Simulation summary

Li2O (Fm-3m), at 16 GPa
functional: DFT (PBEsol)
volume per atom: 7.2 Å3/atom
observed: Li2O (Fm-3m) at ambient pressure: volume 8.23 Å³/atom (diffraction)

hexagonal WN (P-6m2), ε_biax = +1.6% in the (0001) plane, all other strains zero
functional: DFT (PBE)
average DOS within approximately ±0.2 eV of the Fermi level: 0.546 states/eV per atom
mean carrier speed at the Fermi energy: 6.697 10⁵ m/s
direction-averaged in-plane stress σ_ip (positive for tension): 11.98 GPa

monoclinic Gd2O3 (C2/m), under biaxial strain of -3.6% in the (001) plane
functional: DFT (PBEsol)
total magnetic moment per atom: 2.80 Bohr magnetons per atom

Mg2In2O5 (P6_3/mmc)
functional: DFT (PBE)
remark: without LO-TO splitting
maximum zone-center phonon frequency (no LO-TO splitting): 649 1/cm

Cs2LiGaCl6 (R-3m)
functional: MACE-MPA-0 (machine-learned potential)
volume per atom: 28.1 Å3/atom

rutile SnO2
functional: GW (G0W0 from PBE)
theoretical band gap E_g: 2.47 eV
observed: band gap 3.6 eV (tetragonal)

La2RuAlO6 (P4/mmm), at p = 5 GPa
functional: DFT (PBE)
unit-cell edge length a: 3.870 angstrom
unit-cell edge length c: 7.715 angstrom
ρ: 7.214 g/cm3
mean NN distance: 2.062 angstrom
⟨d_NN⟩ (Ru site, 6-fold coordination): 1.962 angstrom

ScInO3 (R32), under biaxial strain of +1% in the (0001) plane
functional: optB86b-vdW
direction-averaged hole mass m_h (harmonic mean): 1.496 m_0

Pb2TiZrO6 (Pmm2)
functional: DFT (PBE)
theoretical band gap E_g: 2.24 eV

ordered W0.25Mo0.75O3 (Pm)
functional: r2SCAN+rVV10
remark: doubtful: it includes the strain energy of another functional's geometry
ΔE_f: -2.15 eV/atom

Ta2NbMoP4 (P3m1)
functional: DFT (PBEsol)
volume per atom: 15.2 Å3/atom

geikielite (MgTiO3) (R-3)
functional: SevenNet-0 (machine-learned potential)
G_VRH: 74.98 GPa
Hill-averaged Young's modulus: 194.4 GPa
elastic constant C11: 285.4 GPa
elastic constant C12: 130.0 GPa
elastic constant C13: 90.86 GPa
elastic constant C33: 246.9 GPa